At the PET-OMat-S (machine-learned potential) level, HfCoSn [P-62m] shows a formation energy from the elements of -0.43 eV/atom.

At the PBEsol0 level, Zn3PbHg2S6 [P1] shows a computed E_gap of 2.30 eV.

At the MACE-MPA-0 (machine-learned potential) level, Mn2Cu2N [P4/mmm] shows a shear modulus (VRH average) of 47.01 GPa, an isotropic Young's modulus in the Voigt–Reuss–Hill (VRH) scheme of 125.5 GPa, a second-order elastic constant C11 of 165.2 GPa, a second-order elastic constant C12 of 70.68 GPa, a second-order elastic constant C13 of 111.8 GPa and a second-order elastic constant C33 of 308.0 GPa.

According to r2SCAN, Fe6NiPtN2 [I4/mmm] has a magnetic moment of 1.76 μB/atom.

According to PBEsol, MgZnGa4O8 [Amm2] has a formation energy from the elements of -1.94 eV/atom.

At the r2SCAN level, Cu7Cd [Fm-3m] (pressure: 20 GPa) shows a density of states N(E) averaged over approximately EF ± 0.2 eV of 0.278 states/eV per atom.

According to r2SCAN, Ga4AlP3As2 [Imm2] has a bulk modulus K of 82 GPa.

At the rev-vdW-DF2 level, Re3S3Se2Te [P3m1] shows a density of states N(E) averaged over approximately EF ± 0.2 eV of 0.841 states/eV per atom, a spin polarization P close to the Fermi level of 8.89 % and a highest spin moment of any atom of 0.473 μ_B.

According to MACE-MPA-0 (machine-learned potential), Hf2ZrNbO8 [P-42m] has a bulk modulus K of 224 GPa.

At the HSE06 level, PbGe3 [P-4m2] shows a computed E_gap of 0.00 eV.

According to optB88-vdW, Bi2Sb2Te3 [R-3m] (remark: doubtful: it includes the strain energy of another functional's geometry) has a formation energy from the elements of -0.09 eV/atom.

At the MACE-MPA-0 (machine-learned potential) level, Ag3PSe4 [P-43m] shows a bulk modulus K of 42 GPa.

According to optPBE-vdW, Ni5SnSb [P4/mmm] has a density of states N(E) averaged over approximately EF ± 0.2 eV of 0.560 states/eV per atom.

At the HSE06 level, TiNb4Mo [F-43m] (lattice fixed to that of TiV4Mo) shows a Poisson's ratio νH in the Hill approximation of 0.408, a longitudinal sound velocity vl (polycrystalline) of 7.140 km s⁻¹, a transverse acoustic velocity vT in polycrystalline form of 2.819 km s⁻¹ and an elastic Debye temperature θD of 393.7 K.

According to r2SCAN, NaCaAs [F-43m] (lattice fixed to that of NaCaP) has a median energy of optical transitions of 4.590 eV.

At the PBEsol level, CsUF6 [R-3] shows a unit cell dimension a of 8.104 Å, a c lattice constant of 8.386 Å, a theoretical density of 5.065 g/cm^3 and a mean nearest-neighbour (NN) spacing of 2.203 Å. When it is measured, a = 8.04, c = 8.39 Å (rhombohedral).

According to PBEsol, Mn8CoNi3Al4 [P-43m] (-0.8% uniaxial strain along [110]) (remark: doubtful) has a density of states N(E) averaged over approximately EF ± 0.4 eV of 0.851 states/eV per atom, a spin polarization P close to the Fermi level of -0.43 %, a highest spin moment of any atom of 2.605 μ_B, an E_strained − E_unstrained of 0.135 meV/atom and a uniaxial stress σ (positive in tension) of -0.370 GPa.

At the BLYP level, Ca2Fe2N3 [C2/m] (uniaxially strained by -2.4% along [010]) shows a density of states N(E) averaged over approximately EF ± 0.2 eV of 0.624 states/eV per atom.

At the r²SCAN+D3(BJ) level, Mo2Se3Te [Pm] shows a density of states N(E) averaged over approximately EF ± 0.4 eV of 0.254 states/eV per atom.

At the r2SCAN level, ScCrO4 [I41/amd] (started as I41/amd) shows a magnetic moment of 0.17 μB/atom.

According to PBEsol+D3, AsSeBr [P63mc] has a computed E_gap of 0.98 eV.

According to r²SCAN+D3(BJ), TiSe2 [P6_3mc] ((0001) plane strained biaxially by -0.8%) has a volume of 21.9 Å3/atom. In experiments on unstrained TiSe2 (P-3m1), the volume is 21.80 Å³/atom (diffraction).

At the PBEsol level, Lu3NbO7 [Cmcm] (lattice fixed to that of La3NbO7) (remark: without LO-TO splitting) shows a top zone-centre optical mode of 844 cm-1.

According to r²SCAN+D3(BJ), C4H8N2Se4 [C2/m] has a mean radius of the first coordination shell around the selenium site of 1.842 Å.